Computed values

crystal & space group & system & theory & remark & result & experimental value \\
\hline
WMo2Al & Ama2, orthorhombic & uniaxial strain ε = +2.4% along [001] & DFT (r2SCAN) & - & density of states within about 0.2 eV of the Fermi level 0.432 states/eV per atom; energy relative to the unstrained cell 8.021 meV/atom; uniaxial stress, positive in tension 7.107 GPa & - \\
1T-platinum diselenide & - & uniaxial strain ε = -2% along [0001] & PBE+D3(BJ) & - & density of states within about 0.2 eV of the Fermi level 0.236 states/eV per atom; mean Fermi velocity 4.947 10⁵ m/s; energy relative to the unstrained cell 1.338 meV/atom; uniaxial stress, positive in tension -1.036 GPa & - \\
cubic lanthanum dihydride & - & - & DFT (r2SCAN) & - & volume 15.2 Å³/atom & volume 15.00 Å³/atom (diffraction) \\
Ge15Si & Pm, monoclinic & uniaxial strain ε = -4.5% along [010] & Tersoff (force field) & - & energy relative to the unstrained cell 20.20 meV/atom; uniaxial stress, positive in tension -6.210 GPa & - \\
Al2InGaS6 & P-6m2, hexagonal & in the Sc2InGaS6 lattice & hybrid DFT (HSE06) & - & theoretical band gap 0.89 eV & - \\
silicon carbide & P6_3mc, hexagonal & (0001) in-plane biaxial strain of -0.5% & Tersoff (force field) & - & energy relative to the unstrained cell 0.968 meV/atom; mean in-plane stress, positive in tension -3.022 GPa & - \\
In3GaO6 & R3, rhombohedral & (0001) in-plane biaxial strain of +2% & DFT (r2SCAN) & - & volume 12.2 Å³/atom & - \\
SnSi3Ge4 & Amm2, orthorhombic & (001) in-plane biaxial strain of -1.2% & DFT (PBEsol) & - & volume 22.6 Å³/atom & - \\
W4Se5Te3 & P3m1, trigonal & [1-100] axis strained by -1.5%, remaining dimensions unchanged & RPBE & - & hole mass (harmonic mean over directions) 1.014 m_e & - \\
InBSb2 & R3m, rhombohedral & - & DFT (PBE) & - & volume 26.7 Å³/atom & - \\
RbGaO2 & Fd-3m, cubic & - & DFT (PBEsol) & - & mean electron mass 0.31 m_e & - \\
Ba3SnTi2O9 & P4/mmm, tetragonal & - & DFT (r2SCAN) & - & energy of formation -3.13 eV/atom & - \\
Ga2Al2NP3 & Pm, monoclinic & strained +4.5% in shear between [010] and [001] & DFT (PBE) & - & energy relative to the unstrained cell 5.436 meV/atom; shear stress 2.132 GPa & - \\
MnNBr & Cmmm, orthorhombic & at p = 6 GPa & DFT (r2SCAN) & - & net moment 1.00 μB/atom & - \\
4H-barium manganite & - & (11-20) in-plane biaxial strain of +3% & hybrid DFT (HSE06) & not the ground state & net moment 0.60 μB/atom & - \\
PdNi7 & C2/m, monoclinic & - & DFT (PBEsol) & - & volume 11.0 Å³/atom & - \\